Simulation summary

Compound  Symmetry  System  Theory  Remark  Result  expt.
ordered In₀.₄Al₀.₆P₀.₄As₀.₆  Imm2  -  GGA-PBEsol  -  calculated width of the largest electronic gap close to E_F 0.978 eV; calculated energy separation between the highest filled and lowest empty states 0.978 eV  -
ilmenite-type ZnTiO₃  R-3  Zn-site Co (CoZn), 1 in 8  DD-r²SCANH  -  calculated width of the largest electronic gap close to E_F 4.056 eV; calculated energy separation between the highest filled and lowest empty states 4.056 eV; total spin magnetic moment of the cell 3 μ_B; largest atomic spin magnetic moment 2.737 μ_B  undoped ZnTiO3 (R-3): band gap 3.06 eV
wadsleyite (Mg₂SiO₄)  Imma  Mg-site Sn (SnMg) (site 2 of 3), 1 in 16  HSE  -  calculated width of the largest electronic gap close to E_F 3.793 eV; calculated energy separation between the highest filled and lowest empty states 3.793 eV  undoped Mg2SiO4 (Pnma): optical gap 8.4 eV (optical absorption and reflectivity)
ReO3-type WO₃  -  -  PBEsol0  -  calculated width of the largest electronic gap close to E_F 2.271 eV; calculated energy separation between the highest filled and lowest empty states 2.271 eV  WO3 (monoclinic, P21/c): band gap 2.8 eV
Rb₂NiBr₅  I4mm  Rb-site Ba (BaRb), 1 in 8  HSE  -  calculated width of the largest electronic gap close to E_F 1.310 eV; calculated energy separation between the highest filled and lowest empty states 0.261 eV; total spin magnetic moment of the cell 5 μ_B; largest atomic spin magnetic moment 1.508 μ_B  -
BiCrF₆  R-3  neutral vacant Cr site (VCr), 32-atom cell  GGA-PBEsol  -  calculated width of the largest electronic gap close to E_F 1.663 eV; calculated energy separation between the highest filled and lowest empty states 0.000 eV  -
Ga3Al5PAs7  Pm  neutral Al vacancy (site 3 of 5), 32-atom cell  r²SCAN  -  calculated width of the largest electronic gap close to E_F 1.480 eV; calculated energy separation between the highest filled and lowest empty states 0.000 eV  -
CuAu-type CuInS₂  -  In-site W (WIn), 1 in 8  HSE  -  calculated width of the largest electronic gap close to E_F 0.637 eV; calculated energy separation between the highest filled and lowest empty states 0.498 eV; total spin magnetic moment of the cell 1 μ_B; largest atomic spin magnetic moment 0.629 μ_B  undoped CuInS2 (I-42d): band gap 1.55 eV (bulk)
wurtzite SiC  -  C-site O (OC), 1 in 18  HSE  -  calculated width of the largest electronic gap close to E_F 1.369 eV; calculated energy separation between the highest filled and lowest empty states 0.866 eV  undoped SiC (2H, P63mc): band gap 3.2 eV
Sr₂Ag₂ZrS₅  C2/m  neutral Zr-on-Sr antisite (ZrSr), 30-atom cell  rev-vdW-DF2  doubtful  calculated width of the largest electronic gap close to E_F 0.379 eV  -
ordered In₀.₂₅Al₀.₇₅As  P-4m2  neutral vacant As site (VAs) (site 5 of 5), 32-atom cell  HSE  -  calculated width of the largest electronic gap close to E_F 0.629 eV; calculated energy separation between the highest filled and lowest empty states 0.000 eV  -
chalcopyrite CdGeP2  I-42d  As substituting for P, 1 in 16  DD-r²SCANH  -  calculated width of the largest electronic gap close to E_F 1.526 eV; calculated energy separation between the highest filled and lowest empty states 1.526 eV  undoped CdGeP2 (I-42d): band gap 1.7 eV (single crystal, absorption edge and electroreflectance)
PtSi₃As₂  P1  -  r²SCAN-L  -  calculated width of the largest electronic gap close to E_F 0.438 eV; calculated energy separation between the highest filled and lowest empty states 0.438 eV  -
Ga₂Al₅P₄As₃  R3m  P-site N (NP) (site 3 of 4), 1 in 16  r²SCAN+rVV10  -  calculated width of the largest electronic gap close to E_F 0.791 eV; calculated energy separation between the highest filled and lowest empty states 0.791 eV  -
ScAlCl₆  R3  -  HSE  -  calculated width of the largest electronic gap close to E_F 5.273 eV; calculated energy separation between the highest filled and lowest empty states 5.273 eV  -
ilmenite-type ZnSiO₃  R-3  Si-site Ti (TiSi), 1 in 8  HSE  -  calculated width of the largest electronic gap close to E_F 5.207 eV; calculated energy separation between the highest filled and lowest empty states 5.207 eV  -
Pb₃Sn₂S₄Se  C2  -  LC-ωPBE  doubtful: the cells may differ in a second way, such as a distortion that only some of them made, so their differences needn't come from the stated change  calculated width of the largest electronic gap close to E_F 4.268 eV  -
Pd₂P₂O₇  C2/c  Pd-site Ga (GaPd) (site 2 of 2), 1 in 8  r²SCAN  -  calculated width of the largest electronic gap close to E_F 0.312 eV; calculated energy separation between the highest filled and lowest empty states 0.312 eV  -
ordered YSc₁.₅In₀.₅N₃  C2  -  r²SCAN+D3(BJ)-ATM  -  calculated width of the largest electronic gap close to E_F 1.131 eV; calculated energy separation between the highest filled and lowest empty states 1.131 eV  -
Ti₃GeO₈  P-4m2  neutral vacant O site (VO) (site 2 of 4), 48-atom cell  r²SCAN+D3(BJ)  -  calculated width of the largest electronic gap close to E_F 2.042 eV; calculated energy separation between the highest filled and lowest empty states 0.000 eV  -
SrBiO3  R3  neutral Sr vacancy (site 1 of 2), 30-atom cell  TM  -  calculated width of the largest electronic gap close to E_F 1.149 eV; calculated energy separation between the highest filled and lowest empty states 0.000 eV  -
Ca2MnSbO6  C2/m  -  HISS  not the ground state  calculated width of the largest electronic gap close to E_F 3.487 eV; calculated energy separation between the highest filled and lowest empty states 3.487 eV; largest atomic spin magnetic moment 3.499 μ_B  -
cubic Y₂O₃  Ia-3  Y-site vanadium (site 1 of 2), 1 in 16  GGA-PBEsol  -  calculated width of the largest electronic gap close to E_F 2.751 eV; calculated energy separation between the highest filled and lowest empty states 0.000 eV  undoped Y2O3 (cubic, Ia-3): band gap 5.6 eV
ordered Ga₀.₅Al₀.₅Te₀.₂₅Se₀.₇₅  P3m1  neutral vacant Al site (VAl) (site 2 of 4), 48-atom cell  HSE06+D3(BJ)  -  calculated width of the largest electronic gap close to E_F 1.088 eV; calculated energy separation between the highest filled and lowest empty states 0.000 eV  -